First-principles data

brookite (TiO2), +4.5% shear strain between [010] and [001]; B3LYP; calculated smallest direct gap: 4.223 eV; vs experiment: unstrained TiO2 (brookite, Pbca): band gap = 3.0 eV
Ba1 Hf1 O8 Sb2 in P-3m1, trigonal; DFT (PBEsol); volume: 17.7 Å³/atom
Ag1 Al3 Ba1 in I4mm, tetragonal; HSE06 hybrid DFT; formation energy: -0.27 eV/atom
alpha-CsReO4 in I41/amd, tetragonal, at 8 GPa; DFT (PBEsol); lattice constant a: 5.397 Å; lattice constant c: 13.98 Å; density: 6.251 g/cm³; shortest distance from Cs to its first shell of neighbours: 2.822 Å; longest distance from Cs to its first shell of neighbours: 2.822 Å; change in volume: -19.84 %; vs experiment: CsReO4 (orthorhombic H0_4, Pnma) at ambient pressure: density = 4.99 g/cm³
C16H4F6P2O2 in P-1, triclinic; rVV10; formation energy: -0.44 eV/atom
Pd7Cu in I4/mmm; LDA (VWN); density of states within about 0.2 eV of the Fermi level: 1.505 states/eV per atom
AgFe2SbTe4 in Aem2; HSE06 hybrid DFT; net magnetic moment: 0.00 μB/atom
Hf1 Pt1 Si1 in P-62m, hexagonal; SevenNet-l3i5 (machine-learned potential); volume: 16.3 Å³/atom; vs experiment: Hf1 Pt1 Si1 (Pnma): volume = 15.91 Å³/atom (diffraction)
Ag1 Cu1 Ge1 Hg1 Se4 in Aem2, orthorhombic; PET-OMat-S (machine-learned potential); shear modulus (Hill average): 15.81 GPa; Young's modulus (Hill average): 42.78 GPa; highest zone-centre vibration of the computed cell: 243.0 cm⁻¹; energy relative to the I-4 order: 30.94 meV/atom; Poisson's ratio (Hill average): 0.353; longitudinal speed of sound in a polycrystal: 3.381 km/s
La2CdZnP2O2 in P-4m2; DFT (PBEsol); calculated smallest direct gap: 0.859 eV
Ag2 Cd1 Se2 Sn1 Te2 in Ama2, orthorhombic; OFR2 (remark: doubtful: it includes the strain energy of another functional's geometry); energy relative to the Fmm2 order: 68.16 meV/atom
Al6 As1 N2 P3 in P3m1, trigonal, at 4 GPa; r2SCAN meta-GGA; lattice constant a: 3.589 Å; lattice constant c: 17.82 Å; density: 2.989 g/cm³; mean distance to the nearest neighbour: 2.112 Å; shortest distance from P to its first shell of neighbours: 2.258 Å; longest distance from P to its first shell of neighbours: 2.336 Å
Au1 Hf2 Ni2 in P4/mbm, tetragonal; HISS; density of states within about 0.2 eV of the Fermi level: 0.320 states/eV per atom
Ge1 Ni2 Zr1 in P63/mmc, hexagonal, +1.6% biaxial strain in the (0001) plane; DFT (PBEsol); calculated band gap: 0.00 eV
Hf1 Pt2 Se6 in C2/m, monoclinic; r²SCAN+D3(BJ); calculated smallest direct gap: 1.094 eV
C12H14N4O6Zn in P-1, at 2 GPa; DSH; calculated band gap: 5.82 eV
B4 Co1 Fe2 Ni1 in Amm2, orthorhombic; r2SCAN meta-GGA; density of states within about 0.2 eV of the Fermi level: 0.342 states/eV per atom; spin polarisation near the Fermi level: 26.42 %; largest spin moment on one atom: 1.274 μB
Pd2Se3 in R-3m; HSE06 hybrid DFT; density of states within about 0.2 eV of the Fermi level: 0.436 states/eV per atom
Sr5Te4Se in C2/m; vdW-DF2 (remark: doubtful: it includes the strain energy of another functional's geometry); formation energy: -2.02 eV/atom
Ca2CdSeO6 in Fm-3m; BEEF-vdW (remark: doubtful: the cell is unstable against strain in DFT); elastic constant C11: 230.9 GPa; elastic constant C12: 68.87 GPa; elastic constant C44: -65.11 GPa
ZrGeO4 in P4/nbm, -1% biaxial strain in the (001) plane; PET-OMAD-S (machine-learned potential); energy relative to the unstrained cell: 2.729 meV/atom; mean in-plane stress, positive in tension: -4.330 GPa
C5H5NO3S in P21/c, monoclinic, at 6 GPa; HSE06+D3(BJ) (remark: without LO-TO splitting); highest zone-center phonon frequency: 3349 cm-1
Ag3 Al1 Pd4 in I4/mmm, tetragonal; MACE-MPA-0 (machine-learned potential); volume: 16.1 Å³/atom
Au3 Cu1 in Pmmn, orthorhombic; HSE06 hybrid DFT; volume: 16.3 Å³/atom; vs experiment: Au3 Cu1 (Pm-3m): volume = 15.76 Å³/atom (diffraction)
C1 Ge1 Si8 in R3m, rhombohedral; r2SCAN meta-GGA; lattice constant a: 3.726 Å; lattice constant c: 45.90 Å; density: 2.792 g/cm³; mean distance to the nearest neighbour: 2.224 Å
B2 Ba2 Co1 O6 in R-3m, rhombohedral, +1.2% biaxial strain in the (0001) plane; PBEsol+DMFT; largest lasting moment of a d shell in the paramagnet: 2.885 μB; largest instantaneous moment of a d shell: 2.905 μB
As5 B1 Ga2 In2 in R3m, rhombohedral, -3% biaxial strain in the (0001) plane; r2SCAN meta-GGA; density of states within about 0.2 eV of the Fermi level: 0.028 states/eV per atom; energy relative to the unstrained cell: 19.71 meV/atom; mean in-plane stress, positive in tension: -4.713 GPa
Ba2 Sr2 Zn1 in I4/mmm, tetragonal, +2.25% uniaxial strain along [100]; PET-MAD-S 1.6 (machine-learned potential); volume: 48.7 Å³/atom
Sb1 U1 in Fm-3m, cubic; DFT (PBEsol); volume: 28.3 Å³/atom; vs experiment: volume = 29.45 Å³/atom (diffraction)
Nb1 Pt3 Se6 Te2 in P3m1, trigonal; SCAN+rVV10; formation energy: -0.56 eV/atom
Cu1 Ni5 in P-6m2, hexagonal; EAM (force field); volume: 11.2 Å³/atom
CuIn2SbSe2 in I-4m2; DFT (PBEsol); elastic constant C44: 25.94 GPa; Poisson's ratio (Hill average): 0.337; longitudinal speed of sound in a polycrystal: 3.718 km/s; transverse speed of sound in a polycrystal: 1.844 km/s; elastic Debye temperature: 204.4 K